Computed values

Within HSE06, the (11-20) surface of CoAu2CuSn4 (space group P3m1) (10.3 Å film) is found to have a theoretical electronic band gap of 0.00 eV.

Within r2SCAN, GaZnAgTe₃ (space group P1) is found to have a theoretical electronic band gap of 0.47 eV.

Within HISS+SOC, a slab model of the (100) surface of CsHSe (about 10 Å thick, orientation given in the ordered crystal's axes, with rubidium in place of the outermost cesium) is found to have a theoretical electronic band gap of 3.81 eV.

BeAg2I4 (space group I-42m) was studied in HSE06, where its theoretical electronic band gap equals 3.59 eV.

The (11-20) surface of MoRu4Co (space group P-6m2) (4.0 Å film) was studied in HSE06, where its theoretical electronic band gap equals 0.00 eV.

CoY₆Br₁₀ (0 0 1) (space group P1̄) (thickness t = 8.4 Å) was studied in PBEsol (remark: doubtful: the gap is so narrow that the bands may be crossed or inverted), where its theoretical electronic band gap equals 0.02 eV.

Within MS-PBEl, W₂Ta₆SeSTe₁₄ (space group Pm) is found to have a theoretical electronic band gap of 0.00 eV.

Mn₂SeSO₈ (space group Amm2) was studied in r2SCAN, where its theoretical electronic band gap equals 1.77 eV.

Within PBEsol, the (10-10) surface of RbNiBr3 (space group P63/mmc) (18.8 Å film) (remark: not the ground state) is found to have a theoretical electronic band gap of 0.57 eV.

Within PBEsol, In₃Se₂S₂ (space group Imma) is found to have a theoretical electronic band gap of 0.00 eV.

Au₂Rh₃IrLa₄ (space group Cm) was studied in PBEsol+DMFT, where its theoretical electronic band gap equals 0.00 eV.

SnZnPSb (0 1 0) (space group Cc) (thickness t = 12.7 Å) was studied in HSE06, where its theoretical electronic band gap equals 0.89 eV.

Within r2SCAN, Al₂NiRh₃ (space group P4/mmm) is found to have a theoretical electronic band gap of 0.00 eV.

Within r2SCAN, BiZnBaSb (1 0 0) (space group I4/mmm) (thickness t = 4.5 Å) is found to have a theoretical electronic band gap of 0.46 eV.

Within HSE06, ZnSb₂ (space group P2₁/c) is found to have a theoretical electronic band gap of 0.88 eV.

Within HSE12s+SOC, the (110) surface of TaWGe2Si2 (space group P4/mmm) (4.6 Å film) is found to have a theoretical electronic band gap of 0.00 eV.

Cu₅Mg (101̄0) (space group R32) (thickness t = 7.8 Å) was studied in HSE06, where its theoretical electronic band gap equals 0.00 eV.

Within r2SCAN, the (110) surface of CuBO2 (space group I-42d) (12.2 Å film) is found to have a theoretical electronic band gap of 1.29 eV.

AlZnPdTi (1 1 0) (space group F4̄3m) (thickness t = 10.9 Å) was studied in HSE06, where its theoretical electronic band gap equals 0.00 eV.

Within PBEsol+DMFT, AgNiCo₂ (space group I4/mmm) is found to have a theoretical electronic band gap of 0.00 eV.

Cu2InAlS2Se2 (space group C2) was studied in HSE06, where its theoretical electronic band gap equals 1.79 eV.

Within OFR2, NbHf₃O (space group R3̄m) is found to have a theoretical electronic band gap of 0.00 eV.

Ca₂AsH (1 0 0) (space group P4/nmm) (thickness t = 10.9 Å) was studied in SCAN+rVV10, where its theoretical electronic band gap equals 1.38 eV.

Within HSE06, Pb₂SrTe₃ (space group C2/m) is found to have a theoretical electronic band gap of 1.76 eV.

Within HSE06@PBE, Na₄OBr₂ (space group I4/mmm) is found to have a theoretical electronic band gap of 3.60 eV.

BiSrBaAt (space group R3m) was studied in rMS-RPBEl, where its theoretical electronic band gap equals 1.23 eV.

Within r2SCAN+SOC, SnTiZr (101̄0) (space group P6̄2m) (thickness t = 19.3 Å) is found to have a theoretical electronic band gap of 0.00 eV.

Zr₂O (1 1 0) (space group Pnnm) (thickness t = 11.4 Å) was studied in PBEsol, where its theoretical electronic band gap equals 0.00 eV.

AlAuTi (1 1 0) (space group F4̄3m) (thickness t = 12.8 Å) was studied in PBEsol, where its theoretical electronic band gap equals 0.00 eV.

CrIr3 (space group Pm-3m) was studied in LDA (VWN), where its theoretical electronic band gap equals 0.00 eV.

Within r2SCAN+SOC, AlNb₄C₂P (112̄0) (space group P6̄m2) (thickness t = 7.9 Å) is found to have a theoretical electronic band gap of 0.00 eV.

Cu₅CsSe₃ (1 0 0) (space group Pmma) (thickness t = 9.9 Å) was studied in HSE06, where its theoretical electronic band gap equals 1.12 eV. As measured, bulk Cu5CsSe3 (Pmma) has a band gap of 1.4 eV (optical absorption).